Ru₂Y₃Zn(101) surface in P4/mmm, 12.9-Å-thick slab | PET-MAD-S 1.6 (machine-learned potential) | surface energy: 1.78 J/m²
BiMg₅Rh₆, film with its surfaces parallel to the (010) planes, approx. thickness: 13 Å, orientation: {110} (parent cubic basis) | MGGAC | theoretical band gap: 0.00 eV
CoSi₂Zr₃(100) surface in Pnma, 10.5-Å-thick slab | hybrid DFT (HSE06) | theoretical band gap: 0.00 eV
O₆ScY₃ in R3̄, As substitutional on Sc (site 1 of 2), 1-in-4 replacement | hybrid DFT (HSE06) | substitution energy: 8.08 eV
BaO₄SnSr in Cmcm | PBEsol+D3 (remark: doubtful: it includes the strain energy of another functional's geometry) | energy of formation: -2.66 eV per atom
AgCaLaTe₃ in Cmcm | DFT (r2SCAN) | energy of formation: -1.42 eV per atom
Ti6CSb2 in Fm-3m, (101) surface, 19.1 Å film | hybrid DFT (HSE06) (remark: doubtful: it includes the strain energy of another functional's geometry) | surface energy: 1.42 J/m²
MoO₈VW₂ in Cmm2 | DFT (r2SCAN) | lattice constant a: 6.803 Å | lattice constant b: 6.816 Å | lattice constant c: 5.543 Å | density: 8.303 g/cm³ | mean distance to the nearest neighbour: 1.945 Å | shortest distance between two atoms: 1.869 Å
Pb₃SSe₂ in P2₁/m | OFR2 | theoretical band gap: 0.53 eV
AuCu₂ in I4/mmm | DFT-PBEsol | density of states within about 0.2 eV of the Fermi level: 0.310 states/eV per atom | mean Fermi velocity: 9.977 10⁵ m/s
Co2Ga3 in P-3m1, Hg substituting for Ga (11-fold site), 16.7% Hg | DFT (LDA) | density of states within about 0.4 eV of the Fermi level: 0.814 states/eV per atom
8H-silicon carbide, Mn substitutional on Si (site 2 of 4), dopant: Mn, 12.5% | PBEsol+DMFT | largest lasting moment of a d shell in the paramagnet: 2.202 μB | largest instantaneous moment of a d shell: 2.726 μB
Mg2ZnN2 in I4/mmm, (110) surface, 8.8 Å film | rev-vdW-DF2 | electron affinity: 3.67 eV
CaK₂S₄Sn₂(010) surface in C2/m, 8.1-Å-thick slab | hybrid DFT (HSE06) | ionization potential: 4.84 eV
Ca₂HfSb₄Zr in P2/m, Bi substitutional on Sb (next to 3 Ca, 1 Hf and 2 Zr), 1-in-16 replacement | r²SCAN+SOC | density of states within about 0.4 eV of the Fermi level: 0.221 states/eV per atom
NbO₈TiW₂ in Imm2 | MACE-MPA-0 (machine-learned potential) (remark: doubtful: it relaxed to a cell whose proportions differ from the given one's by over 8%) | volume: 12.0 Å³ per atom
PbSe₈Sn₅ in C2/m | MACE-MPA-0 (machine-learned potential) (remark: doubtful: it includes the strain energy of another functional's geometry) | energy of formation: -0.39 eV per atom
CoCuMgO₄ in Imma, neutral Co vacancy defect, relative to the pure elements, supercell of 28 atoms | DFT-PBEsol (remark: doubtful) | defect formation energy: 5.48 eV
Ga₃PtSr(100) surface in Cmcm, 9.4-Å-thick slab | rev-vdW-DF2 | work function: 4.05 eV
LiNb₃O₈ (lithium triniobate) in P1, neutral Nb vacancy defect (site 3 of 3), relative to the pure elements, supercell of 36 atoms | MACE-MPA-0 (machine-learned potential) | defect formation energy: 11.40 eV
IrO₄Sr in C2/c | MACE-MPA-0 (machine-learned potential) | energy of formation: -1.62 eV per atom
NbNi₂ in Fd3̄m, Ti substitutional on Nb, 1-in-8 replacement | DFT-PBEsol | density of states within about 0.4 eV of the Fermi level: 1.392 states/eV per atom | spin polarisation near the Fermi level: 2.05 %
Ti2Ag in P2/m | EAM (force field) | volume: 17.9 Å³ per atom
CoGa₃Sc₃Sn₂(101̄0) surface in P6̄2m, 12.0-Å-thick slab | DFT-PBEsol | density of states within about 0.2 eV of the Fermi level: 0.547 states/eV per atom
Co₆CuNi₃ in Amm2, neutral Ni vacancy defect (next to 8 Co, 2 Cu and 2 Ni), 30-atom simulation cell | HISS (remark: doubtful: the cells may be in different spin or electronic states, so their differences needn't come from the stated change) | density of states within about 0.4 eV of the Fermi level: 0.225 states/eV per atom | spin polarisation near the Fermi level: -11.06 % | net spin moment of the cell: 42.55 μB | largest spin moment on one atom: 2.231 μB
GeNTi₂ in P6₃/mmc | r²SCAN+SOC | density of states within about 0.4 eV of the Fermi level: 0.525 states/eV per atom
Br₆Rb₂Zr(111) surface in Fm3̄m, 18.4-Å-thick slab | DFT (r2SCAN) | electron affinity: 3.47 eV
AgK₂S₄V in Fddd | hybrid DFT (HSE06) | volume: 27.0 Å³ per atom [observed: volume 26.18 Å³/atom (diffraction)]
double perovskite Ca₂CoO₆Te(010) surface, 8.4-Å-thick slab | rMS-RPBEl | largest spin moment on one atom: 2.838 μB
KHfBr2Cl in Cmcm | DFT (r2SCAN) | density of states within about 0.4 eV of the Fermi level: 0.361 states/eV per atom
HfO₈SiSn₂(010) surface in Immm, 9.8-Å-thick slab | hybrid DFT (HSE06) | ionization potential: 7.54 eV
alpha-magnesium sesquicarbide, Ag substitutional on Mg, 1-in-16 replacement | DFT (r2SCAN) | lattice constant a: 5.305 Å | lattice constant b: 6.482 Å | lattice constant c: 3.673 Å | mean distance from the doped site to its 5 nearest neighbours: 2.399 Å | change in volume per atom: 0.831 %